First-principles data

DFT (r2SCAN) gives Sn₄GeTe₅ (space group I4) (+2% (001) biaxial strain) a cell volume per atom of 32.9 Å³/atom. r²SCAN+D3(BJ) predicts that SnZr2S3Se3 (space group R3) has a hole effective mass (harmonic mean over directions) of 0.369 m_0 and a median of the energy distribution of optical transitions of 3.741 eV. DFT (PBEsol) predicts that Mg2Co2CuO5 (space group Amm2) (remark: doubtful: it relaxed to a cell whose proportions differ from the given one's by over 8%) has a magnetic moment per atom of 0.37 Bohr magnetons per atom. Experiment gives Cu3SbSe4 (I-42m) a = 5.658, c = 11.258 Å (polycrystal, XRD) and a density of 5.77 g/cm³. DFT (r2SCAN) predicts that famatinite-type Cu₃SbSe₄ has a lattice parameter along the a axis of 5.665 Å, a cell parameter along the c axis of 11.29 Å, a mass per unit volume of 5.758 g/cm^3, an average nearest-neighbor distance ⟨d_NN⟩ of 2.426 Å, a smallest first-neighbour distance of antimony of 2.610 Å and a maximum first-shell bond length around antimony of 2.610 Å. CHGNet 0.3.0 (machine-learned potential) gives Gd₃CdO (space group R3̄m) a cell volume per atom of 23.8 Å³/atom. hybrid DFT (HSE06) predicts that Mn₂Li₁₄O₉ (space group P3̄) (+1% (0001) biaxial strain) has a strain perpendicular to the (0001) plane of -0.756 %. optB88-vdW gives Ga2SeSTe (space group Cc) (remark: doubtful) an electron effective mass of 0.41 m_0. DFT (PBEsol) predicts that Co₄VMg₃ (space group R3̄m) has an electronic DOS in a window of about ±0.2 eV centered on the Fermi energy of 0.609 states/eV per atom. hybrid DFT (HSE06) gives CaFeNiSi2 (space group I-4m2) a lowest Γ-point phonon frequency excluding acoustic modes (imaginary reported as negative) of 214.6 cm-1. PET-MAD-S 1.6+D3(BJ) (machine-learned potential) gives Cd2Mg5S4Se3 (space group R3m) a single-crystal elastic constant C44 of 15.26 GPa, a Poisson's ratio from the Hill-averaged bulk and shear moduli of 0.358, a v_L (polycrystal) of 4.759 km s⁻¹, a shear sound speed (polycrystalline) of 2.236 km s⁻¹ and a Debye temperature (elastic) of 257.8 K. AM05 predicts that Hf3Zr2VN6 (space group P3m1) (-1% biaxial strain in the (0001) plane) has an electronic DOS in a window of about ±0.4 eV centered on the Fermi energy of 0.404 states/eV per atom. PBEsol+DMFT gives Ag₂Cr (space group I4/mmm) a maximum long-time d-shell magnetic moment in the paramagnetic phase of 4.497 Bohr magnetons and a largest unscreened (instantaneous) d-shell local moment of 4.558 Bohr magnetons. DFT (r2SCAN) predicts that Mo₂InKO₈ (space group P3̄m1) has an electron effective mass of 2.74 m_0. DFT (PBEsol) gives B5PBi2Sb2 (space group I-4m2) an electronic DOS in a window of about ±0.2 eV centered on the Fermi energy of 0.043 states/eV per atom. hybrid DFT (HSE06) gives LuAlH4F2 (space group I4/mmm) an E_f of -1.43 eV atom⁻¹. DFT (r2SCAN) predicts that NiCu₂Ru₅ (space group R3̄m) has an electronic DOS in a window of about ±0.2 eV centered on the Fermi energy of 0.949 states/eV per atom, a spin polarization P close to the Fermi level of 5.23 % and a highest spin moment of any atom of 1.233 Bohr magnetons. SevenNet-0+D3(BJ) (machine-learned potential) gives TlHg₂LiO₄ (space group I4̄2m) (remark: doubtful: the cell is unstable against strain in DFT) a Voigt–Reuss–Hill shear modulus of 13.91 GPa, an E_Hill of 39.21 GPa, a single-crystal elastic constant C11 of 78.88 GPa, a single-crystal elastic constant C12 of 66.44 GPa, a single-crystal elastic constant C13 of 67.30 GPa and a single-crystal elastic constant C33 of 87.65 GPa. DFT (PBEsol) gives lithium orthotantalate (space group P4̄2₁m) a total energy with respect to the Pmn21-ordered phase of 37.85 meV per atom. DFT (r2SCAN) predicts that Pd₅NiSi₃ (space group I4̄m2) (uniaxial [100] strain of -1.5%) has a cell parameter along the c axis of 17.00 Å, a mass per unit volume of 8.417 g/cm^3, an average nearest-neighbor distance ⟨d_NN⟩ of 2.413 Å, a smallest first-neighbour distance of silicon of 2.378 Å, a maximum first-shell bond length around silicon of 2.493 Å and an average strain perpendicular to the loading direction of 0.737 %. LAK predicts that Ta₂Se₃ (space group P2₁/m) (+1.5% (001) biaxial strain) has a calculated E_g of 0.00 eV. DFT (PBEsol) predicts that AgAuCaO2 (space group C2/c) has a cell volume per atom of 16.6 Å³/atom. In the lab, unstrained H8NC3Cl (P21/c) shows a volume of 9.42 Å³/atom (296 K, diffraction). r²SCAN+D3(BJ)-ATM gives H8NC3Cl (space group P21/c) (-1.2% uniaxial strain along [010]) a cell volume per atom of 9.2 Å³/atom. SevenNet-l3i5 (machine-learned potential) gives Sn3CuNi2 (space group R-3c) a Voigt–Reuss–Hill shear modulus of 19.79 GPa, an E_Hill of 55.60 GPa, a single-crystal elastic constant C11 of 116.8 GPa, a single-crystal elastic constant C12 of 105.0 GPa, a single-crystal elastic constant C13 of 75.24 GPa and a single-crystal elastic constant C33 of 133.9 GPa. MS2 predicts that C15 Co₂Zr has an electronic DOS in a window of about ±0.2 eV centered on the Fermi energy of 1.267 states/eV per atom.